{"formula": "defect chalcopyrite CdGa2Te4", "xc": "DFT-LDA", "theoretical E_gap [eV]": 0.87}
{"formula": "Cs6O2BrI", "sg": "P4/mmm", "xc": "DFT (PBE)", "hole effective mass (harmonic mean over directions) [m0]": 0.930}
{"formula": "Ga2NAs", "sg": "P3m1", "xc": "DFT (PBEsol)", "remark": "doubtful: it includes the strain energy of another functional's geometry", "formation energy from the elements [eV/atom]": -0.12}
{"formula": "ordered In0.5Al0.5N", "sg": "P-6m2", "xc": "r2SCAN+rVV10", "theoretical E_gap [eV]": 1.12, "experiment": "In0.5Al0.5N (alloy, wurtzite, P63mc): optical gap 2.56 eV (film, sputtered on sapphire, degenerate n-type 10^20-10^21 cm-3, Burstein-Moss shifted)"}
{"formula": "InGa2AlSe4", "sg": "P3m1", "xc": "DFT-LDA", "CBM effective mass [m0]": 0.10}
{"formula": "α-Ta5Si3", "sg": "I4/mcm", "case": "-0.5% biaxial strain in the (001) plane", "xc": "DFT-LDA", "density of states within about 0.4 eV of the Fermi energy [states/eV per atom]": 0.359, "energy difference ΔE with respect to the unstrained lattice [meV atom⁻¹]": 1.103, "average in-plane stress (σ_xx + σ_yy)/2 (tensile > 0) [GPa]": -2.274}
{"formula": "ordered Nb0.5Ta0.5C", "sg": "P4/mmm", "xc": "DFT (r2SCAN)", "density of states within about 0.2 eV of the Fermi energy [states/eV per atom]": 0.326, "average v_F [10⁵ m/s]": 8.988, "polycrystalline shear modulus in the Voigt-Reuss-Hill approximation [GPa]": 234.9, "modulus of elasticity (Hill average) [GPa]": 568.2, "elastic modulus C11 [GPa]": 621.2, "elastic modulus C12 [GPa]": 234.7}
{"formula": "cubic perovskite SrZrO3", "xc": "PW91", "remark": "doubtful", "hole effective mass (harmonic mean over directions) [m0]": 1.284}
{"formula": "HfZr", "sg": "P-6m2", "xc": "SevenNet-l3i5 (machine-learned potential)", "lowest optical-branch frequency at the BZ center (negative for an imaginary mode) [1/cm]": 64.38}
{"formula": "Cu3AsSe4", "sg": "I-42m", "xc": "DFT (PBEsol)", "volume per atom [A^3/atom]": 21.1}
{"formula": "ordered SnS1.5Se0.5", "sg": "P3m1", "xc": "PBE+D3(BJ)", "polycrystalline shear modulus in the Voigt-Reuss-Hill approximation [GPa]": 22.66, "modulus of elasticity (Hill average) [GPa]": 56.21, "elastic modulus C11 [GPa]": 120.9, "elastic modulus C12 [GPa]": 32.20, "elastic modulus C13 [GPa]": 15.03}
{"formula": "CaCoO2", "sg": "P4/mmm", "xc": "PW91", "net magnetization [μ_B/atom]": 0.46}
{"formula": "ordered Cd0.8Hg0.2S", "sg": "Imm2", "case": "+3% biaxial strain in the (001) plane, other dimensions held", "xc": "DFT (PBEsol)", "CBM effective mass [m0]": 0.07}
{"formula": "NbCoSi2", "sg": "Pmmm", "case": "on the lattice of HfCoSi2", "xc": "DFT (PBEsol)", "mean nearest-neighbour distance [Å]": 2.657, "avg. NN distance at the Nb site (12 neighbors) [Å]": 2.682}
{"formula": "Li2Bi2Se3S", "sg": "Imm2", "xc": "PET-MAD-S 1.6 (machine-learned potential)", "volume per atom [A^3/atom]": 23.8}
{"formula": "Sn3Se2Te", "sg": "P-3m1", "case": "+0.75% biaxial strain in the (0001) plane", "xc": "SevenNet-0 (machine-learned potential)", "remark": "without LO-TO splitting", "highest Γ-point phonon frequency [1/cm]": 160}
{"formula": "LaIr3GeSi", "sg": "P6/mmm", "case": "-1.5% biaxial strain in the (0001) plane", "xc": "DFT (PBEsol)", "lattice strain Δd/d_0 of the (0001) planes [%]": 1.016}
{"formula": "HfZr3O8", "sg": "P-4m2", "xc": "DFT (r2SCAN)", "hole effective mass (harmonic mean over directions) [m0]": 1.179}
{"formula": "Ge2ScGa3S8", "sg": "C222", "xc": "DFT (PBEsol)", "density of states within about 0.4 eV of the Fermi energy [states/eV per atom]": 0.227}
{"formula": "AgCu2Al3O6", "sg": "C2/m", "case": "-1% biaxial strain in the (001) plane", "xc": "DFT (PBEsol)", "hole effective mass (harmonic mean over directions) [m0]": 1.387, "energy difference ΔE with respect to the unstrained lattice [meV atom⁻¹]": 1.544, "average in-plane stress (σ_xx + σ_yy)/2 (tensile > 0) [GPa]": -2.214}
{"formula": "Si3H", "sg": "P-3m1", "case": "+2% biaxial strain in the (0001) plane, other dimensions held", "xc": "rev-vdW-DF2", "lowest optical-branch frequency at the BZ center (negative for an imaginary mode) [1/cm]": 75.28}
{"formula": "Ti2AgIn", "sg": "P4mm", "case": "+2% uniaxial strain along [100], other dimensions held", "xc": "PET-OMat-S (machine-learned potential)", "remark": "without LO-TO splitting", "highest Γ-point phonon frequency [1/cm]": 266}
{"formula": "Ba5Ge3H", "sg": "I4/mcm", "xc": "DFT (r2SCAN)", "remark": "doubtful", "density of states within about 0.4 eV of the Fermi energy [states/eV per atom]": 0.446}
{"formula": "InAlNSb", "sg": "P3m1", "xc": "DFT (PBEsol)", "lowest optical-branch frequency at the BZ center (negative for an imaginary mode) [1/cm]": 60.57}
{"formula": "ZrSeTe", "case": "sheet, +1.6% uniaxial strain in its plane, at right angles to a shortest lattice vector", "xc": "DFT (PBE)", "density of states within about 0.2 eV of the Fermi energy [states/eV per atom]": 0.247}
{"formula": "Pd6Ge2Si", "sg": "P-6", "xc": "PET-OMAD-S (machine-learned potential)", "elastic modulus C44 [GPa]": 72.94}
{"formula": "Cr2AgTe4", "sg": "Fd-3m", "case": "+0.5% biaxial strain in the (001) plane", "xc": "vdW-DF-cx", "net magnetization [μ_B/atom]": 0.78}
{"formula": "Mg2GeO4", "sg": "P-3m1", "case": "+1% biaxial strain in the (0001) plane", "xc": "MACE-MPA-0 (machine-learned potential)", "volume per atom [A^3/atom]": 11.6, "experiment": "unstrained Mg2GeO4 (Fd-3m): volume 10.01 Å³/atom (diffraction)"}
{"formula": "PbTiO3", "case": "freestanding sheet", "xc": "hybrid DFT (HSE06)", "theoretical minimum direct band gap [eV]": 4.532}
{"formula": "CdI2", "case": "freestanding sheet, +1.6% biaxial strain in its plane", "xc": "DFT (PBEsol)", "valence band maximum below the vacuum level [eV]": 6.41}
{"formula": "AgCrS2", "sg": "P-3m1", "xc": "LDA+U", "net magnetization [μ_B/atom]": 0.75}
{"formula": "C36 TaCo2", "sg": "P63/mmc", "xc": "DFT (PBEsol)", "net magnetization [μ_B/atom]": 0.13}